Computed values

Mo2NbCN2 in P3m1 by PET-OMAD-S (machine-learned potential) -> bulk modulus 317 GPa
As1 Bi1 O4 in P-4m2 by PBE -> formation energy -0.7 eV per atom; vs lab value: As1 Bi1 O4 (phase not stated): formation enthalpy -795.21 kJ/mol (298.15 K)
Na3BN2 in P21/c, +0.8% biaxial strain in the (100) plane by r2SCAN -> volume 14 Å³ per atom; vs lab value: unstrained Na3BN2 (P21/c): volume 13.87 Å³/atom (diffraction)
scheelite-type KTcO4 in I41/a, at 3 GPa by MACE-MPA-0 (machine-learned potential) (remark: without LO-TO splitting) -> highest zone-center phonon 920 cm⁻¹
Mo1 Te8 W3 in P-6m2 by rVV10 -> calculated smallest direct gap 0.796 eV
Mo1 O2 in Fd-3m, on the lattice of MnO2 by PBEsol -> density of states within about 0.4 eV of the Fermi level 0.556 states/eV per atom, shear modulus (Hill average) 38.65 GPa, Young's modulus (Hill average) 106.1 GPa, elastic constant C11 195.5 GPa, elastic constant C12 110.0 GPa, elastic constant C44 36.14 GPa
Pt2 Se6 Ti1 in P-3m1, +2.4% uniaxial strain along [1-100] by LDA -> density of states within about 0.2 eV of the Fermi level 0.273 states/eV per atom
spinel MgSc2S4 by PBE -> calculated band gap 1.6 eV; vs lab value: band gap 3.0 eV (powder, 300 K, optical)
Ba1 F4 Sr1 in P4/mmm by PBEsol -> elastic constant C33 113.3 GPa, elastic constant C44 27.73 GPa, Poisson's ratio (Hill average) 0.308, longitudinal speed of sound in a polycrystal 4.730 km/s, transverse speed of sound in a polycrystal 2.492 km/s, elastic Debye temperature 318.4 K
Ge1 O6 Si2 in C2, +2% biaxial strain in the (001) plane by PBEsol -> energy relative to the unstrained cell 1.670 meV/atom, mean in-plane stress, positive in tension 1.356 GPa
B1 Ir3 Li3 Zr2 in R3m, -1.5% uniaxial strain along [0001] by revPBE -> density of states within about 0.2 eV of the Fermi level 0.575 states/eV per atom
B2 C1 Ta3 in Amm2 by r2SCAN+rVV10 (remark: doubtful: it includes the strain energy of another functional's geometry) -> formation energy -0.4 eV per atom